{"formula": "Ta3NbO10", "sg": "Cm", "case": "at 4 GPa", "xc": "GW (G0W0 from PBEsol)", "calculated energy gap [eV]": 3.28}
{"formula": "foordite Nb2SnO6", "xc": "evGW0@r2SCAN", "calculated energy gap [eV]": 3.31, "experiment": "optical gap 2.33 eV (roughly, with about 2.45 eV in most powders from a flux, at an unstated temperature, by diffuse reflectance)"}